Computed values

Q: What does DFT-LDA give for TaB2F8 (space group C2/m) (remark: doubtful: a missing or small moment may come from starting with too little spin, or none)?
A: The D(E) averaged from about 0.4 eV below to about 0.4 eV above EF is 0.609 states/eV per atom.

Task: estimate the r²SCAN result for ordered YInSe1.5S1.5 (space group P1) (remark: doubtful).
Answer: direction-averaged hole mass mh (harmonic mean) 0.956 m₀

Task: estimate the PBEsol+D3(BJ) result for strontium zinc oxide (space group R-3m) (biaxially strained by +1.2% in the (0001) plane).
Answer: atomic volume 18.4 Å^3/atom
In the lab, unstrained SrZnO2 (Pnma) shows a volume of 13.90 Å³/atom (diffraction).

Task: estimate the SOGGA result for Hg2Ag3 (space group C2/m) (constrained to the Au2Ag3 lattice).
Answer: D(E) averaged from about 0.2 eV below to about 0.2 eV above EF 0.256 states/eV per atom

Task: estimate the SevenNet-0 (machine-learned potential) result for Pb6SnSe7 (space group I4/mmm).
Answer: B0 41 GPa

Task: estimate the rVV10 result for SnIn4Te7 (space group P-3m1).
Answer: atomic volume 32.6 Å^3/atom

Q: What does GGA-PBEsol give for HfTiMoPt (space group P4mm) (remark: without LO-TO splitting)?
A: The maximum zone-center phonon frequency (no LO-TO splitting) is 285 cm⁻¹.

Q: What does r2SCAN+D3(BJ) give for TiTaCSe2 (space group P3m1)?
A: The theoretical band gap Eg is 0.00 eV.

Task: estimate the r²SCAN result for SrCa2MgO4 (space group Cmmm) (remark: doubtful: the cell and its end members may not have kept one structure).
Answer: energy of mixing ΔE_mix (reference states: Ca3MgO4 and Sr3MgO4, both in space group Cmmm) -5.100 meV per atom

Task: estimate the r2SCAN+rVV10 result for Cu2CrBr6 (space group R-3).
Answer: atomic volume 23.9 Å^3/atom

Task: estimate the GGA-PBEsol result for Na2YBiTe4 (space group P2/m) (biaxially strained by -1% in the (100) plane).
Answer: E(ε) − E(0) 0.984 meV per atom and ⟨σ∥⟩ (tension positive) -0.509 GPa

Q: What does HSE give for CoAsS (space group Pmn21)?
A: The atomic volume is 14.6 Å^3/atom.
When CoAsS (Pca21) is measured, the volume is 14.51 Å³/atom (diffraction).

Q: What does GGA-PBEsol give for Hf3AuAl3Si2 (space group P-62m)?
A: The atomic volume is 16.7 Å^3/atom.

Task: estimate the HSE result for ScTe (space group P63/mmc) (-0.8% biaxial strain in the (0001) plane) (remark: without LO-TO splitting).
Answer: maximum zone-center phonon frequency (no LO-TO splitting) 227 cm⁻¹

Q: What does HSE give for InAl2P3 (space group Imm2)?
A: The theoretical band gap Eg is 2.23 eV.

Task: estimate the HSE result for KLi2Sb (space group Fm-3m).
Answer: theoretical minimum direct band gap 2.386 eV, direction-averaged hole mass mh (harmonic mean) 0.250 m₀, arithmetic mean of the Voigt and Reuss shear moduli 13.23 GPa, Hill-averaged Young's modulus 34.06 GPa, elastic stiffness constant C11 59.94 GPa and elastic stiffness constant C12 9.97 GPa